amorphous SiO2 with 4.1 OH per nm², reaction WF6 → WF5* + F* at a full inhibitor layer of (dimethylamino)trimethylsilane (bound by SiMe3(NMe2) + H* → SiC3H9* + C2H7N; 2.8 per nm²), less one molecule per cell,, 1.45 nm² cell by r2SCAN+rVV10 (remark: not checked against measurements; one patch of a glass that a learned potential made; the slab has a lower form) => ΔE_rxn (separated reactants → adsorbed products) -0.67 eV
V₆O₁₃ in #12 by rev-vdW-DF2 (remark: open d shells are described poorly without a U) => average volume per atom 11.4 Å³ per atom [observed: volume 11.49 Å³/atom (diffraction)]